Computed values

Task: estimate the HSEsol result for ScB4Al3N8 (Pm).
Answer: calculated minimum direct band gap 3.625 eV

Q: What does DFT-PBE give for a sheet of Ge2Bi3SbTe8 (+3% biaxial strain in its plane)?
A: The electron affinity is 4.6 eV.

Q: What does DFT-r2SCAN give for ZrGeSiO6 (P2)?
A: The calculated bandgap is 5.0 eV.

Task: estimate the PET-OMAD-S (machine-learned potential) result for cubic CaF2 (+1.5% strain along [110], no Poisson relaxation) (remark: without LO-TO splitting).
Answer: highest-frequency Γ mode without LO–TO splitting 314 cm-1
When unstrained CaF2 (fluorite, Fm-3m) is measured, the highest zone-centre phonon is 320 cm⁻¹ (Raman spectroscopy).